Crystal	Symmetry	System	measured	Method	Remark	Result
AuCoS2	R-3m	(10-10) surface, 5.7 Å slab	-	r2SCAN	-	electron work function 5.24 eV
ZrCoGe	Pnma	(010) surface, 7.8 Å film	-	optPBE-vdW	-	electron work function 4.40 eV
Pb2Cd2S3Se	R-3m	Te(Se), site fraction 1/4	-	HSE06	-	theoretical largest eigenvalue gap in the neighborhood of the Fermi level 1.103 eV; theoretical occupied-unoccupied gap 1.103 eV
Al13Ge2P10Sb5	P1	middle one of the dopant pairs	-	HISS	doubtful: it includes the strain energy of another functional's geometry	pair binding energy (negative = bound) -0.249 eV
Cs2CaMnF6	Fm-3m	-	-	r²SCAN+rVV10	-	theoretical largest eigenvalue gap in the neighborhood of the Fermi level 4.156 eV; theoretical occupied-unoccupied gap 4.156 eV
MoCuAl2	P4/mmm	In(Al), 6.25% In doping	-	LDA	doubtful	total magnetic moment per cell 0.001 Bohr magnetons
Sn4S4Se3Te	Pm	Va(S)[0] (site 3 of 4), 24-atom cell, μ_i = μ_i(pure element)	-	HSE06+D3(BJ)	doubtful: it includes the strain energy of another functional's geometry	defect formation enthalpy ΔH_f 1.80 eV
LaZrCu	Cmcm	(001) surface, 9.9 Å film	-	PBEsol	-	electron work function 3.45 eV
scheelite-type YVO4	-	Ti(V), site fraction 1/4	undoped YVO4 (zircon, I41/amd): band gap = 3.8 eV (single crystal, optical absorption and reflectance)	HSE06	-	theoretical largest eigenvalue gap in the neighborhood of the Fermi level 3.524 eV; theoretical occupied-unoccupied gap 0.215 eV; total magnetic moment per cell 1 Bohr magnetons; maximum local spin moment 0.342 Bohr magnetons
alpha′-Ag3In	Pm-3m	Nb(Ag), site fraction 1/24	-	LDA	doubtful: it includes the strain energy of another functional's geometry	substitutional energy 0.92 eV
FePt3Cu2	Cmmm	-	-	HSE06	doubtful: it includes the strain energy of another functional's geometry	heat of formation -0.36 eV per atom
B11 TiAg	P4/nmm	-	-	SCAN	-	density of electronic states g(E) within roughly 0.4 eV on either side of the Fermi level 0.518 states/eV per atom
FrKCl2	R-3m	Ba substituting for K, 1 in 7	-	r2SCAN	-	substitutional energy 0.39 eV
CsTlZn2Sb2	P-3m1	-	-	PBEsol	-	mean atomic volume 31.3 Å3/atom
Mg2CdZnTe4	Amm2	neutral Te vacancy (next to 1 Cd, 2 Mg and 1 Zn), 48-atom cell, from the pure elements	-	OFR2	doubtful: it includes the strain energy of another functional's geometry	defect formation enthalpy ΔH_f 3.11 eV
Zr4NbPd3	P4/mmm	(110) surface, 7.2 Å slab	-	HSE06	-	density of electronic states g(E) within roughly 0.2 eV on either side of the Fermi level 0.981 states/eV per atom
BaV2F6	P-31m	-	-	HSE06	not the ground state	theoretical band gap 3.06 eV
Zr6PtGe2	P31m	-	-	r2SCAN	-	lattice parameter a 7.627 angstrom; unit cell dimension c 3.644 angstrom
Mg4ZrTi3O12	P-1	-	-	HSE06	-	heat of formation -3.04 eV per atom
NaAsS2	Cc	Va(Na)[0], 32-atom cell, μ_i = μ_i(pure element)	-	HSE06	doubtful: it includes the strain energy of another functional's geometry	defect formation enthalpy ΔH_f 3.87 eV
InGaSeTe	P63mc	Zn(In), site fraction 1/8	-	DD-PBE0	doubtful	theoretical largest eigenvalue gap in the neighborhood of the Fermi level 0.622 eV; total magnetic moment per cell 0.500 Bohr magnetons; maximum local spin moment 0.055 Bohr magnetons
Ga2AlBAs4	R3m	-	-	PBEsol	-	mean atomic volume 20.4 Å3/atom
La2Cu2Ga	Immm	(100) surface, 4.3 Å slab	-	r²SCAN+SOC	-	density of electronic states g(E) within roughly 0.2 eV on either side of the Fermi level 0.963 states/eV per atom
Mg2CoCu3O6	Pm	-	-	PBEsol	-	magnetic moment per atom 0.13 μB per atom